Simulation summary

We ran Boltzmann equation in PET-MAD, on a structure that the potential relaxed and DFT didn't on Ba3Lu2Mg2Zn3O11 [F-43m] (temperature: 300) and found that its orientationally averaged κph at T = 300 K from the BTE with MLIP force constants is 1.95 W/m·K, its κph at 300 K along the most thermally conductive direction, from the BTE using a machine learning potential (MLP) is 1.95 W/m·K, its lowest principal lattice thermal conductivity (LTC) at 300 K from a phonon BTE calculation with a machine learning potential (MLP) is 1.95 W/m·K, its ratio of κL along the most conductive direction to that along the least conductive at 300 K (Boltzmann transport, ML interatomic potential) is 1.00, its directionally averaged lattice thermal conductivity κL of the isotopically pure crystal at 300 K from the phonon BTE with an ML potential is 1.95 W/m·K and its phonon ⟨Γ/ω⟩ at 300 K (MLIP, BTE) is 3.26 %. When MoSm6O12 [R-3] (temperature: 300) is calculated with Boltzmann equation in PET-OMat, on a structure that the potential relaxed and DFT didn't, the orientationally averaged κph at T = 300 K from the BTE with MLIP force constants is 2.87 W/m·K, the κph at 300 K along the most thermally conductive direction, from the BTE using a machine learning potential (MLP) is 3.08 W/m·K, the lowest principal lattice thermal conductivity (LTC) at 300 K from a phonon BTE calculation with a machine learning potential (MLP) is 2.76 W/m·K, the ratio of κL along the most conductive direction to that along the least conductive at 300 K (Boltzmann transport, ML interatomic potential) is 1.12, the directionally averaged lattice thermal conductivity κL of the isotopically pure crystal at 300 K from the phonon BTE with an ML potential is 2.88 W/m·K and the phonon ⟨Γ/ω⟩ at 300 K (MLIP, BTE) is 3.22 %. We ran Boltzmann equation in PET-MAD, on a structure that the potential relaxed and DFT didn't on SnZn2Ge2As2Se [P-4m2] (temperature: 300) and found that its orientationally averaged κph at T = 300 K from the BTE with MLIP force constants is 15.75 W/m·K, its κph at 300 K along the most thermally conductive direction, from the BTE using a machine learning potential (MLP) is 17.36 W/m·K, its lowest principal lattice thermal conductivity (LTC) at 300 K from a phonon BTE calculation with a machine learning potential (MLP) is 12.52 W/m·K, its ratio of κL along the most conductive direction to that along the least conductive at 300 K (Boltzmann transport, ML interatomic potential) is 1.39, its directionally averaged lattice thermal conductivity κL of the isotopically pure crystal at 300 K from the phonon BTE with an ML potential is 16.56 W/m·K and its phonon ⟨Γ/ω⟩ at 300 K (MLIP, BTE) is 0.72 %. We ran Boltzmann equation in PET-MAD, on a structure that the potential relaxed and DFT didn't on Cs2Cu2GeSe4 [Fddd] (temperature: 300) and found that its orientationally averaged κph at T = 300 K from the BTE with MLIP force constants is 0.46 W/m·K, its κph at 300 K along the most thermally conductive direction, from the BTE using a machine learning potential (MLP) is 0.71 W/m·K, its lowest principal lattice thermal conductivity (LTC) at 300 K from a phonon BTE calculation with a machine learning potential (MLP) is 0.32 W/m·K, its ratio of κL along the most conductive direction to that along the least conductive at 300 K (Boltzmann transport, ML interatomic potential) is 2.20, its directionally averaged lattice thermal conductivity κL of the isotopically pure crystal at 300 K from the phonon BTE with an ML potential is 0.47 W/m·K and its phonon ⟨Γ/ω⟩ at 300 K (MLIP, BTE) is 4.88 %. When NiMg7O8 [R-3m] (temperature: 300) is calculated with Boltzmann equation in PET-OMat, on a structure that the potential relaxed and DFT didn't (remark: without scattering by spins), the orientationally averaged κph at T = 300 K from the BTE with MLIP force constants is 19.38 W/m·K, the κph at 300 K along the most thermally conductive direction, from the BTE using a machine learning potential (MLP) is 22.13 W/m·K, the lowest principal lattice thermal conductivity (LTC) at 300 K from a phonon BTE calculation with a machine learning potential (MLP) is 13.89 W/m·K, the ratio of κL along the most conductive direction to that along the least conductive at 300 K (Boltzmann transport, ML interatomic potential) is 1.59, the directionally averaged lattice thermal conductivity κL of the isotopically pure crystal at 300 K from the phonon BTE with an ML potential is 20.93 W/m·K and the κL along a at 300 K (MLIP, BTE) is 22.13 W/m·K. When Nd2TlKTe4 [P2/m] (temperature: 300) is calculated with Boltzmann equation in PET-OMat, on a structure that the potential relaxed and DFT didn't, the orientationally averaged κph at T = 300 K from the BTE with MLIP force constants is 0.77 W/m·K, the κph at 300 K along the most thermally conductive direction, from the BTE using a machine learning potential (MLP) is 0.90 W/m·K, the lowest principal lattice thermal conductivity (LTC) at 300 K from a phonon BTE calculation with a machine learning potential (MLP) is 0.54 W/m·K, the ratio of κL along the most conductive direction to that along the least conductive at 300 K (Boltzmann transport, ML interatomic potential) is 1.67, the directionally averaged lattice thermal conductivity κL of the isotopically pure crystal at 300 K from the phonon BTE with an ML potential is 0.78 W/m·K and the phonon ⟨Γ/ω⟩ at 300 K (MLIP, BTE) is 4.01 %. When Ag2MgSnSe4 [I-4] (temperature: 300) is calculated with Boltzmann equation in PET-MAD, on a structure that the potential relaxed and DFT didn't, the orientationally averaged κph at T = 300 K from the BTE with MLIP force constants is 0.56 W/m·K, the κph at 300 K along the most thermally conductive direction, from the BTE using a machine learning potential (MLP) is 0.60 W/m·K, the lowest principal lattice thermal conductivity (LTC) at 300 K from a phonon BTE calculation with a machine learning potential (MLP) is 0.49 W/m·K, the ratio of κL along the most conductive direction to that along the least conductive at 300 K (Boltzmann transport, ML interatomic potential) is 1.23, the directionally averaged lattice thermal conductivity κL of the isotopically pure crystal at 300 K from the phonon BTE with an ML potential is 0.57 W/m·K and the phonon ⟨Γ/ω⟩ at 300 K (MLIP, BTE) is 7.18 %. We ran Boltzmann equation in PET-MAD, on a structure that the potential relaxed and DFT didn't on MoPbO4 [P2_1/c] (temperature: 300) and found that its orientationally averaged κph at T = 300 K from the BTE with MLIP force constants is 0.98 W/m·K, its κph at 300 K along the most thermally conductive direction, from the BTE using a machine learning potential (MLP) is 1.29 W/m·K, its lowest principal lattice thermal conductivity (LTC) at 300 K from a phonon BTE calculation with a machine learning potential (MLP) is 0.58 W/m·K, its ratio of κL along the most conductive direction to that along the least conductive at 300 K (Boltzmann transport, ML interatomic potential) is 2.24, its directionally averaged lattice thermal conductivity κL of the isotopically pure crystal at 300 K from the phonon BTE with an ML potential is 0.99 W/m·K and its phonon ⟨Γ/ω⟩ at 300 K (MLIP, BTE) is 5.08 %. In the lab, MoPbO4 (scheelite, I41/a) shows a thermal conductivity of 1.5 W/(m K) (single crystal, 298 K). We ran Boltzmann equation in PET-MAD, on a structure that the potential relaxed and DFT didn't on Bi2Ir2NbSc [P-4m2] (temperature: 300, grain: 50) and found that its orientationally averaged κph at T = 300 K from the BTE with MLIP force constants is 6.42 W/m·K, its κph at 300 K along the most thermally conductive direction, from the BTE using a machine learning potential (MLP) is 6.50 W/m·K, its lowest principal lattice thermal conductivity (LTC) at 300 K from a phonon BTE calculation with a machine learning potential (MLP) is 6.27 W/m·K, its ratio of κL along the most conductive direction to that along the least conductive at 300 K (Boltzmann transport, ML interatomic potential) is 1.04, its directionally averaged lattice thermal conductivity κL of the isotopically pure crystal at 300 K from the phonon BTE with an ML potential is 6.43 W/m·K and its phonon ⟨Γ/ω⟩ at 300 K (MLIP, BTE) is 0.76 %. We ran Boltzmann equation in PET-MAD, on a structure that the potential relaxed and DFT didn't on GaBe2CuTe4 [I-42m] (temperature: 300) and found that its orientationally averaged κph at T = 300 K from the BTE with MLIP force constants is 17.93 W/m·K, its κph at 300 K along the most thermally conductive direction, from the BTE using a machine learning potential (MLP) is 18.93 W/m·K, its lowest principal lattice thermal conductivity (LTC) at 300 K from a phonon BTE calculation with a machine learning potential (MLP) is 15.94 W/m·K, its ratio of κL along the most conductive direction to that along the least conductive at 300 K (Boltzmann transport, ML interatomic potential) is 1.19, its directionally averaged lattice thermal conductivity κL of the isotopically pure crystal at 300 K from the phonon BTE with an ML potential is 18.85 W/m·K and its phonon ⟨Γ/ω⟩ at 300 K (MLIP, BTE) is 1.09 %. We ran Boltzmann equation in PET-MAD, on a structure that the potential relaxed and DFT didn't on Sn3Cd2O8 [P6_3mc] (temperature: 300) and found that its orientationally averaged κph at T = 300 K from the BTE with MLIP force constants is 6.02 W/m·K, its κph at 300 K along the most thermally conductive direction, from the BTE using a machine learning potential (MLP) is 7.11 W/m·K, its lowest principal lattice thermal conductivity (LTC) at 300 K from a phonon BTE calculation with a machine learning potential (MLP) is 3.83 W/m·K, its ratio of κL along the most conductive direction to that along the least conductive at 300 K (Boltzmann transport, ML interatomic potential) is 1.86, its directionally averaged lattice thermal conductivity κL of the isotopically pure crystal at 300 K from the phonon BTE with an ML potential is 6.14 W/m·K and its phonon ⟨Γ/ω⟩ at 300 K (MLIP, BTE) is 1.58 %. When ScAl2TiO6 [R3] (temperature: 300, grain: 20) is calculated with Boltzmann equation in PET-MAD, on a structure that the potential relaxed and DFT didn't, the orientationally averaged κph at T = 300 K from the BTE with MLIP force constants is 11.49 W/m·K, the κph at 300 K along the most thermally conductive direction, from the BTE using a machine learning potential (MLP) is 11.92 W/m·K, the lowest principal lattice thermal conductivity (LTC) at 300 K from a phonon BTE calculation with a machine learning potential (MLP) is 10.64 W/m·K, the ratio of κL along the most conductive direction to that along the least conductive at 300 K (Boltzmann transport, ML interatomic potential) is 1.12, the directionally averaged lattice thermal conductivity κL of the isotopically pure crystal at 300 K from the phonon BTE with an ML potential is 11.53 W/m·K and the phonon ⟨Γ/ω⟩ at 300 K (MLIP, BTE) is 1.42 %. We ran Boltzmann equation in PET-MAD, on a structure that the potential relaxed and DFT didn't on Y3LaBaSi3O13 [P6_3] (temperature: 300) and found that its orientationally averaged κph at T = 300 K from the BTE with MLIP force constants is 1.76 W/m·K, its κph at 300 K along the most thermally conductive direction, from the BTE using a machine learning potential (MLP) is 2.16 W/m·K, its lowest principal lattice thermal conductivity (LTC) at 300 K from a phonon BTE calculation with a machine learning potential (MLP) is 1.57 W/m·K, its ratio of κL along the most conductive direction to that along the least conductive at 300 K (Boltzmann transport, ML interatomic potential) is 1.38, its directionally averaged lattice thermal conductivity κL of the isotopically pure crystal at 300 K from the phonon BTE with an ML potential is 1.77 W/m·K and its phonon ⟨Γ/ω⟩ at 300 K (MLIP, BTE) is 2.51 %. We ran Boltzmann equation in PET-MAD, on a structure that the potential relaxed and DFT didn't on Rh3Pt3Co4Mg3Cu13O26 [R3] (temperature: 300, grain: 50) and found that its orientationally averaged κph at T = 300 K from the BTE with MLIP force constants is 15.87 W/m·K, its κph at 300 K along the most thermally conductive direction, from the BTE using a machine learning potential (MLP) is 18.08 W/m·K, its lowest principal lattice thermal conductivity (LTC) at 300 K from a phonon BTE calculation with a machine learning potential (MLP) is 14.76 W/m·K, its ratio of κL along the most conductive direction to that along the least conductive at 300 K (Boltzmann transport, ML interatomic potential) is 1.23, its directionally averaged lattice thermal conductivity κL of the isotopically pure crystal at 300 K from the phonon BTE with an ML potential is 16.15 W/m·K and its phonon ⟨Γ/ω⟩ at 300 K (MLIP, BTE) is 1.28 %. When AgSr2LaHf2Zr2O12 [P1] (temperature: 300) is calculated with Boltzmann equation in PET-MAD, on a structure that the potential relaxed and DFT didn't, the orientationally averaged κph at T = 300 K from the BTE with MLIP force constants is 1.94 W/m·K, the κph at 300 K along the most thermally conductive direction, from the BTE using a machine learning potential (MLP) is 2.03 W/m·K, the lowest principal lattice thermal conductivity (LTC) at 300 K from a phonon BTE calculation with a machine learning potential (MLP) is 1.81 W/m·K, the ratio of κL along the most conductive direction to that along the least conductive at 300 K (Boltzmann transport, ML interatomic potential) is 1.12, the directionally averaged lattice thermal conductivity κL of the isotopically pure crystal at 300 K from the phonon BTE with an ML potential is 1.94 W/m·K and the phonon ⟨Γ/ω⟩ at 300 K (MLIP, BTE) is 3.57 %. We ran Boltzmann equation in PET-MAD, on a structure that the potential relaxed and DFT didn't on MgCaTe2 [R-3m] (temperature: 300) and found that its orientationally averaged κph at T = 300 K from the BTE with MLIP force constants is 3.44 W/m·K, its κph at 300 K along the most thermally conductive direction, from the BTE using a machine learning potential (MLP) is 3.98 W/m·K, its lowest principal lattice thermal conductivity (LTC) at 300 K from a phonon BTE calculation with a machine learning potential (MLP) is 3.17 W/m·K, its ratio of κL along the most conductive direction to that along the least conductive at 300 K (Boltzmann transport, ML interatomic potential) is 1.25, its directionally averaged lattice thermal conductivity κL of the isotopically pure crystal at 300 K from the phonon BTE with an ML potential is 3.49 W/m·K and its phonon ⟨Γ/ω⟩ at 300 K (MLIP, BTE) is 4.36 %. When Hf2N2S [P-3m1] (temperature: 300) is calculated with Boltzmann equation in PET-MAD, on a structure that the potential relaxed and DFT didn't, the orientationally averaged κph at T = 300 K from the BTE with MLIP force constants is 12.05 W/m·K, the κph at 300 K along the most thermally conductive direction, from the BTE using a machine learning potential (MLP) is 14.06 W/m·K, the lowest principal lattice thermal conductivity (LTC) at 300 K from a phonon BTE calculation with a machine learning potential (MLP) is 8.02 W/m·K, the ratio of κL along the most conductive direction to that along the least conductive at 300 K (Boltzmann transport, ML interatomic potential) is 1.75, the directionally averaged lattice thermal conductivity κL of the isotopically pure crystal at 300 K from the phonon BTE with an ML potential is 12.17 W/m·K and the phonon ⟨Γ/ω⟩ at 300 K (MLIP, BTE) is 1.08 %. When Y6Lu13N19 [R-3] (temperature: 300, grain: 50) is calculated with Boltzmann equation in PET-MAD, on a structure that the potential relaxed and DFT didn't, the orientationally averaged κph at T = 300 K from the BTE with MLIP force constants is 11.02 W/m·K, the κph at 300 K along the most thermally conductive direction, from the BTE using a machine learning potential (MLP) is 11.30 W/m·K, the lowest principal lattice thermal conductivity (LTC) at 300 K from a phonon BTE calculation with a machine learning potential (MLP) is 10.88 W/m·K, the ratio of κL along the most conductive direction to that along the least conductive at 300 K (Boltzmann transport, ML interatomic potential) is 1.04, the directionally averaged lattice thermal conductivity κL of the isotopically pure crystal at 300 K from the phonon BTE with an ML potential is 11.02 W/m·K and the phonon ⟨Γ/ω⟩ at 300 K (MLIP, BTE) is 1.20 %. We ran Boltzmann equation in PET-MAD, on a structure that the potential relaxed and DFT didn't on Pd3CuO4 [Pmna] (temperature: 300) and found that its orientationally averaged κph at T = 300 K from the BTE with MLIP force constants is 37.04 W/m·K, its κph at 300 K along the most thermally conductive direction, from the BTE using a machine learning potential (MLP) is 41.50 W/m·K, its lowest principal lattice thermal conductivity (LTC) at 300 K from a phonon BTE calculation with a machine learning potential (MLP) is 31.31 W/m·K, its ratio of κL along the most conductive direction to that along the least conductive at 300 K (Boltzmann transport, ML interatomic potential) is 1.33, its directionally averaged lattice thermal conductivity κL of the isotopically pure crystal at 300 K from the phonon BTE with an ML potential is 39.35 W/m·K and its phonon ⟨Γ/ω⟩ at 300 K (MLIP, BTE) is 0.70 %. When Ra4Al6O13 [I-43m] (temperature: 300) is calculated with Boltzmann equation in PET-MAD, on a structure that the potential relaxed and DFT didn't, the orientationally averaged κph at T = 300 K from the BTE with MLIP force constants is 1.72 W/m·K, the κph at 300 K along the most thermally conductive direction, from the BTE using a machine learning potential (MLP) is 1.72 W/m·K, the lowest principal lattice thermal conductivity (LTC) at 300 K from a phonon BTE calculation with a machine learning potential (MLP) is 1.72 W/m·K, the ratio of κL along the most conductive direction to that along the least conductive at 300 K (Boltzmann transport, ML interatomic potential) is 1.00, the directionally averaged lattice thermal conductivity κL of the isotopically pure crystal at 300 K from the phonon BTE with an ML potential is 1.72 W/m·K and the phonon ⟨Γ/ω⟩ at 300 K (MLIP, BTE) is 3.48 %. We ran Boltzmann equation in PET-MAD, on a structure that the potential relaxed and DFT didn't on NaAlO2 [R-3m] (temperature: 300) and found that its orientationally averaged κph at T = 300 K from the BTE with MLIP force constants is 21.59 W/m·K, its κph at 300 K along the most thermally conductive direction, from the BTE using a machine learning potential (MLP) is 25.89 W/m·K, its lowest principal lattice thermal conductivity (LTC) at 300 K from a phonon BTE calculation with a machine learning potential (MLP) is 12.99 W/m·K, its ratio of κL along the most conductive direction to that along the least conductive at 300 K (Boltzmann transport, ML interatomic potential) is 1.99, its directionally averaged lattice thermal conductivity κL of the isotopically pure crystal at 300 K from the phonon BTE with an ML potential is 21.61 W/m·K and its phonon ⟨Γ/ω⟩ at 300 K (MLIP, BTE) is 1.13 %. When Al2Ru [I4/mmm] (temperature: 300) is calculated with Boltzmann equation in PET-MAD, on a structure that the potential relaxed and DFT didn't (remark: without scattering by electrons), the orientationally averaged κph at T = 300 K from the BTE with MLIP force constants is 20.26 W/m·K, the κph at 300 K along the most thermally conductive direction, from the BTE using a machine learning potential (MLP) is 20.60 W/m·K, the lowest principal lattice thermal conductivity (LTC) at 300 K from a phonon BTE calculation with a machine learning potential (MLP) is 20.09 W/m·K, the ratio of κL along the most conductive direction to that along the least conductive at 300 K (Boltzmann transport, ML interatomic potential) is 1.03, the directionally averaged lattice thermal conductivity κL of the isotopically pure crystal at 300 K from the phonon BTE with an ML potential is 21.48 W/m·K and the κL along a at 300 K (MLIP, BTE) is 20.09 W/m·K. As measured, Al2Ru (Fddd) has a thermal conductivity of 13 W/(m K) (polycrystal, 89% dense, 295 K, total conductivity of a poor electrical conductor). When HfZrCoIrSb2 [P3m1] (temperature: 300) is calculated with Boltzmann equation in PET-MAD, on a structure that the potential relaxed and DFT didn't, the orientationally averaged κph at T = 300 K from the BTE with MLIP force constants is 8.20 W/m·K, the κph at 300 K along the most thermally conductive direction, from the BTE using a machine learning potential (MLP) is 9.11 W/m·K, the lowest principal lattice thermal conductivity (LTC) at 300 K from a phonon BTE calculation with a machine learning potential (MLP) is 6.39 W/m·K, the ratio of κL along the most conductive direction to that along the least conductive at 300 K (Boltzmann transport, ML interatomic potential) is 1.42, the directionally averaged lattice thermal conductivity κL of the isotopically pure crystal at 300 K from the phonon BTE with an ML potential is 8.28 W/m·K and the phonon ⟨Γ/ω⟩ at 300 K (MLIP, BTE) is 0.50 %. We ran Boltzmann equation in PET-MAD, on a structure that the potential relaxed and DFT didn't on LT-PtTiGe (temperature: 300) and found that its orientationally averaged κph at T = 300 K from the BTE with MLIP force constants is 25.35 W/m·K, its κph at 300 K along the most thermally conductive direction, from the BTE using a machine learning potential (MLP) is 25.35 W/m·K, its lowest principal lattice thermal conductivity (LTC) at 300 K from a phonon BTE calculation with a machine learning potential (MLP) is 25.35 W/m·K, its ratio of κL along the most conductive direction to that along the least conductive at 300 K (Boltzmann transport, ML interatomic potential) is 1.00, its directionally averaged lattice thermal conductivity κL of the isotopically pure crystal at 300 K from the phonon BTE with an ML potential is 26.11 W/m·K and its phonon ⟨Γ/ω⟩ at 300 K (MLIP, BTE) is 0.45 %. When GaSiSe [R-3m] (temperature: 300) is calculated with Boltzmann equation in PET-MAD, on a structure that the potential relaxed and DFT didn't, the orientationally averaged κph at T = 300 K from the BTE with MLIP force constants is 31.08 W/m·K, the directionally averaged lattice thermal conductivity κL of the isotopically pure crystal at 300 K from the phonon BTE with an ML potential is 33.77 W/m·K, the phonon ⟨Γ/ω⟩ at 300 K (MLIP, BTE) is 0.60 %, the wave-like tunneling fraction of κL at 300 K from the Boltzmann transport equation with a machine learning potential is 0.18 %, the proportion of heat-carrying phonon scattering due to 4-phonon interactions at 300 K (Peierls-Boltzmann equation, machine-learning force field) is 9.5 % and the phonon mean-free-path at a normalised accumulated thermal conductivity of 0.5 at 300 K (Peierls–Boltzmann equation, ML interatomic potential) is 234.1 nm. When Zn9K4Sb14 [R3m] (temperature: 300) is calculated with Boltzmann equation in PET-MAD, on a structure that the potential relaxed and DFT didn't, the orientationally averaged κph at T = 300 K from the BTE with MLIP force constants is 1.16 W/m·K, the κph at 300 K along the most thermally conductive direction, from the BTE using a machine learning potential (MLP) is 1.31 W/m·K, the lowest principal lattice thermal conductivity (LTC) at 300 K from a phonon BTE calculation with a machine learning potential (MLP) is 1.09 W/m·K, the ratio of κL along the most conductive direction to that along the least conductive at 300 K (Boltzmann transport, ML interatomic potential) is 1.19, the directionally averaged lattice thermal conductivity κL of the isotopically pure crystal at 300 K from the phonon BTE with an ML potential is 1.17 W/m·K and the phonon ⟨Γ/ω⟩ at 300 K (MLIP, BTE) is 2.40 %. When ScCu2YO4 [P-3m1] (temperature: 300) is calculated with Boltzmann equation in PET-MAD, on a structure that the potential relaxed and DFT didn't, the orientationally averaged κph at T = 300 K from the BTE with MLIP force constants is 12.13 W/m·K, the κph at 300 K along the most thermally conductive direction, from the BTE using a machine learning potential (MLP) is 13.69 W/m·K, the lowest principal lattice thermal conductivity (LTC) at 300 K from a phonon BTE calculation with a machine learning potential (MLP) is 11.35 W/m·K, the ratio of κL along the most conductive direction to that along the least conductive at 300 K (Boltzmann transport, ML interatomic potential) is 1.21, the directionally averaged lattice thermal conductivity κL of the isotopically pure crystal at 300 K from the phonon BTE with an ML potential is 12.27 W/m·K and the phonon ⟨Γ/ω⟩ at 300 K (MLIP, BTE) is 2.27 %. We ran Boltzmann equation in PET-MAD, on a structure that the potential relaxed and DFT didn't on VPO5 [P-4] (temperature: 300) and found that its orientationally averaged κph at T = 300 K from the BTE with MLIP force constants is 3.82 W/m·K, its κph at 300 K along the most thermally conductive direction, from the BTE using a machine learning potential (MLP) is 4.56 W/m·K, its lowest principal lattice thermal conductivity (LTC) at 300 K from a phonon BTE calculation with a machine learning potential (MLP) is 2.35 W/m·K, its ratio of κL along the most conductive direction to that along the least conductive at 300 K (Boltzmann transport, ML interatomic potential) is 1.94, its directionally averaged lattice thermal conductivity κL of the isotopically pure crystal at 300 K from the phonon BTE with an ML potential is 3.82 W/m·K and its phonon ⟨Γ/ω⟩ at 300 K (MLIP, BTE) is 1.67 %. We ran Boltzmann equation in PET-MAD, on a structure that the potential relaxed and DFT didn't on RbBaCuO2 [Cmce] (temperature: 300) and found that its orientationally averaged κph at T = 300 K from the BTE with MLIP force constants is 1.86 W/m·K, its κph at 300 K along the most thermally conductive direction, from the BTE using a machine learning potential (MLP) is 2.01 W/m·K, its lowest principal lattice thermal conductivity (LTC) at 300 K from a phonon BTE calculation with a machine learning potential (MLP) is 1.59 W/m·K, its ratio of κL along the most conductive direction to that along the least conductive at 300 K (Boltzmann transport, ML interatomic potential) is 1.26, its directionally averaged lattice thermal conductivity κL of the isotopically pure crystal at 300 K from the phonon BTE with an ML potential is 1.87 W/m·K and its phonon ⟨Γ/ω⟩ at 300 K (MLIP, BTE) is 5.08 %. When TlVW2Se6 [P-62m] (temperature: 300) is calculated with Boltzmann equation in PET-MAD, on a structure that the potential relaxed and DFT didn't, the orientationally averaged κph at T = 300 K from the BTE with MLIP force constants is 5.05 W/m·K, the κph at 300 K along the most thermally conductive direction, from the BTE using a machine learning potential (MLP) is 7.26 W/m·K, the lowest principal lattice thermal conductivity (LTC) at 300 K from a phonon BTE calculation with a machine learning potential (MLP) is 0.63 W/m·K, the ratio of κL along the most conductive direction to that along the least conductive at 300 K (Boltzmann transport, ML interatomic potential) is 11.54, the directionally averaged lattice thermal conductivity κL of the isotopically pure crystal at 300 K from the phonon BTE with an ML potential is 5.29 W/m·K and the phonon ⟨Γ/ω⟩ at 300 K (MLIP, BTE) is 0.80 %. We ran Boltzmann equation in PET-OMat, on a structure that the potential relaxed and DFT didn't on MnLiF3 [C2/m] (temperature: 300) and found that its orientationally averaged κph at T = 300 K from the BTE with MLIP force constants is 4.10 W/m·K, its κph at 300 K along the most thermally conductive direction, from the BTE using a machine learning potential (MLP) is 6.00 W/m·K, its lowest principal lattice thermal conductivity (LTC) at 300 K from a phonon BTE calculation with a machine learning potential (MLP) is 2.72 W/m·K, its ratio of κL along the most conductive direction to that along the least conductive at 300 K (Boltzmann transport, ML interatomic potential) is 2.21, its directionally averaged lattice thermal conductivity κL of the isotopically pure crystal at 300 K from the phonon BTE with an ML potential is 4.11 W/m·K and its phonon ⟨Γ/ω⟩ at 300 K (MLIP, BTE) is 3.56 %. When Zn2CaP2 [P-3m1] (temperature: 300, grain: 50) is calculated with Boltzmann equation in PET-MAD, on a structure that the potential relaxed and DFT didn't, the orientationally averaged κph at T = 300 K from the BTE with MLIP force constants is 6.61 W/m·K, the κph at 300 K along the most thermally conductive direction, from the BTE using a machine learning potential (MLP) is 7.26 W/m·K, the lowest principal lattice thermal conductivity (LTC) at 300 K from a phonon BTE calculation with a machine learning potential (MLP) is 5.31 W/m·K, the ratio of κL along the most conductive direction to that along the least conductive at 300 K (Boltzmann transport, ML interatomic potential) is 1.37, the directionally averaged lattice thermal conductivity κL of the isotopically pure crystal at 300 K from the phonon BTE with an ML potential is 6.88 W/m·K and the phonon ⟨Γ/ω⟩ at 300 K (MLIP, BTE) is 2.20 %. When it is measured, the thermal conductivity is 3.3 W/(m K) (295 K, experimental lattice thermal conductivity).